Task: estimate the MACE-MPA-0 (machine-learned potential) result for ScPb$_{2}$TaO$_{6}$ (No. 38) (remark: without LO-TO splitting).
Answer: maximum zone-center phonon frequency (no LO-TO splitting) 710 cm-1
As measured, ScPb2TaO6 (Fm-3m) has a highest zone-centre phonon of 830 cm⁻¹ (Raman scattering).

Q: What does EAM (force field) give for Fe$_{2}$Co$_{5}$Pt$_{3}$ (No. 156) (remark: without LO-TO splitting)?
A: The maximum zone-center phonon frequency (no LO-TO splitting) is 305 cm-1.

Q: What does PET-OMat-S (machine-learned potential) give for Ag$_{6}$NBr$_{3}$ (No. 225) (remark: without LO-TO splitting)?
A: The maximum zone-center phonon frequency (no LO-TO splitting) is 440 cm-1.

Q: What does PET-MAD-S 1.6 (machine-learned potential) give for a free-standing 2D crystal of Ge$_{2}$CO$_{2}$ (remark: without LO-TO splitting)?
A: The maximum zone-center phonon frequency (no LO-TO splitting) is 840 cm-1.

Q: What does GFN1-xTB (tight binding) give for Pb$_{3}$CdSeTe$_{3}$ (No. 47) ([010] axis strained uniaxially by -2.4%) (remark: without LO-TO splitting)?
A: The maximum zone-center phonon frequency (no LO-TO splitting) is 163 cm-1.

Q: What does DFT-LDA give for TiW$_{2}$Se$_{6}$ (No. 148) (remark: without LO-TO splitting)?
A: The maximum zone-center phonon frequency (no LO-TO splitting) is 332 cm-1.

Task: estimate the GGA-PBEsol result for CdPtF$_{6}$ (No. 166) (remark: without LO-TO splitting).
Answer: maximum zone-center phonon frequency (no LO-TO splitting) 585 cm-1

Task: estimate the GGA-PBEsol result for magnesium metastannate (MgSnO$_{3}$) (No. 161) ([0001] axis strained uniaxially by -3%) (remark: without LO-TO splitting).
Answer: maximum zone-center phonon frequency (no LO-TO splitting) 678 cm-1

Q: What does SevenNet-0 (machine-learned potential) give for ScTaO4 (P21/c) (remark: without LO-TO splitting)?
A: The maximum zone-center phonon frequency (no LO-TO splitting) is 825 cm-1.

Q: What does PBE+D3(BJ) give for ordered AlP$_{0.25}$As$_{0.75}$ (No. 8) (remark: without LO-TO splitting)?
A: The maximum zone-center phonon frequency (no LO-TO splitting) is 420 cm-1.

Task: estimate the GGA-PBE result for InGaO$_{3}$ (No. 194) (remark: without LO-TO splitting).
Answer: maximum zone-center phonon frequency (no LO-TO splitting) 624 cm-1

Q: What does rigid-ion Morse (force field) give for rutile germanium(IV) oxide (No. 136) (under 3 GPa) (remark: without LO-TO splitting)?
A: The maximum zone-center phonon frequency (no LO-TO splitting) is 989 cm-1.
When GeO2 (rutile-type, P42/mnm) at ambient pressure is measured, the highest zone-centre phonon is 873 cm⁻¹ (300 K, micro-Raman spectroscopy).

Task: estimate the SevenNet-l3i5 (machine-learned potential) result for KScHf2O6 (Amm2) (remark: without LO-TO splitting).
Answer: maximum zone-center phonon frequency (no LO-TO splitting) 777 cm-1

Task: estimate the PET-OMat-S (machine-learned potential) result for BaGaGeH (No. 156) (remark: without LO-TO splitting).
Answer: maximum zone-center phonon frequency (no LO-TO splitting) 1137 cm-1

Task: estimate the MACE-MPA-0 (machine-learned potential) result for Fe$_{2}$PtPd (No. 123) (remark: without LO-TO splitting).
Answer: maximum zone-center phonon frequency (no LO-TO splitting) 204 cm-1

Q: What does GGA-PBEsol give for α-tungstia (No. 130) (remark: without LO-TO splitting)?
A: The maximum zone-center phonon frequency (no LO-TO splitting) is 1060 cm-1.

Q: What does GGA-PBE give for tetragonal silicon(IV) sulfide (No. 122) ((001) in-plane biaxial strain of +1.6%, no out-of-plane cell relaxation) (remark: without LO-TO splitting)?
A: The maximum zone-center phonon frequency (no LO-TO splitting) is 520 cm-1.
In the lab, unstrained SiS2 (bulk chain structure of edge-sharing tetrahedra, Ibam) shows a highest zone-centre phonon of 630 cm⁻¹ (Raman).

Q: What does CHGNet 0.3.0 (machine-learned potential) give for GaNbO$_{2}$Se$_{2}$ (No. 65) (remark: without LO-TO splitting)?
A: The maximum zone-center phonon frequency (no LO-TO splitting) is 497 cm-1.

Q: What does MACE-MPA-0 (machine-learned potential) give for thorium hexaboride (ThB$_{6}$) (No. 221) ((001) in-plane biaxial strain of +1.6%, no out-of-plane cell relaxation) (remark: without LO-TO splitting)?
A: The maximum zone-center phonon frequency (no LO-TO splitting) is 1282 cm-1.

Q: What does CHGNet 0.3.0 (machine-learned potential) give for ordered In$_{0.5}$Ga$_{0.5}$Sb (No. 156) ((0001) in-plane biaxial strain of +2%) (remark: without LO-TO splitting)?
A: The maximum zone-center phonon frequency (no LO-TO splitting) is 150 cm-1.

Q: What does SevenNet-l3i5 (machine-learned potential) give for TiYAl2O6 (I-42m) (remark: without LO-TO splitting)?
A: The maximum zone-center phonon frequency (no LO-TO splitting) is 787 cm-1.

Task: estimate the MACE-MPA-0 (machine-learned potential) result for ScN (F-43m) (on the lattice of GaN) (remark: without LO-TO splitting).
Answer: maximum zone-center phonon frequency (no LO-TO splitting) 677 cm-1
Measurements on ScN (Fm-3m) find a highest zone-centre phonon of 340.7 cm⁻¹ (film, spectroscopic ellipsometry).

Q: What does GGA-PBE give for wurtzite indium monophosphide (No. 186) (remark: without LO-TO splitting)?
A: The maximum zone-center phonon frequency (no LO-TO splitting) is 314 cm-1.
In the lab, InP (zinc blende (B3), F-43m) shows a highest zone-centre phonon of 306.9 cm⁻¹ (confocal micro-Raman).

Q: What does MACE-MPA-0 (machine-learned potential) give for BaPbHf$_{2}$O$_{6}$ (No. 123) ((001) in-plane biaxial strain of -4.5%, no out-of-plane cell relaxation) (remark: without LO-TO splitting)?
A: The maximum zone-center phonon frequency (no LO-TO splitting) is 752 cm-1.

Q: What does GGA-PBE give for ordered Hg$_{0.5}$Zn$_{0.5}$Te (No. 115) ((110) in-plane biaxial strain of -1.5%) (remark: without LO-TO splitting)?
A: The maximum zone-center phonon frequency (no LO-TO splitting) is 162 cm-1.

Task: estimate the GGA-PBE result for CsCl-type RuSi (Pm-3m) (+3.6% shear strain between [001] and [110]) (remark: without LO-TO splitting).
Answer: maximum zone-center phonon frequency (no LO-TO splitting) 268 cm-1

Task: estimate the DFT-LDA result for a free-standing 2D crystal of zirconium nitride bromide (ZrNBr) (remark: without LO-TO splitting).
Answer: maximum zone-center phonon frequency (no LO-TO splitting) 663 cm-1

Task: estimate the MEAM (force field) result for titanium(III) nitride (TiN) (+1.5% [111] uniaxial strain, lateral dimensions fixed) (remark: without LO-TO splitting).
Answer: maximum zone-center phonon frequency (no LO-TO splitting) 534 cm-1

Task: estimate the PET-OMat-S (machine-learned potential) result for BaPI (Cc) (remark: without LO-TO splitting).
Answer: maximum zone-center phonon frequency (no LO-TO splitting) 173 cm-1

Q: What does SevenNet-l3i5 (machine-learned potential) give for ordered GaP$_{0.75}$As$_{0.25}$ (No. 115) ((001) in-plane biaxial strain of -2.4%) (remark: without LO-TO splitting)?
A: The maximum zone-center phonon frequency (no LO-TO splitting) is 338 cm-1.

Q: What does PET-MAD-S 1.6 (machine-learned potential) give for ordered Ge$_{0.75}$Si$_{0.25}$ (No. 115) ((100) in-plane biaxial strain of -3%, no out-of-plane cell relaxation) (remark: without LO-TO splitting)?
A: The maximum zone-center phonon frequency (no LO-TO splitting) is 427 cm-1.

Task: estimate the GGA-PBE result for titanium orthosilicate (TiSiO$_{4}$) (No. 187) (remark: without LO-TO splitting).
Answer: maximum zone-center phonon frequency (no LO-TO splitting) 1165 cm-1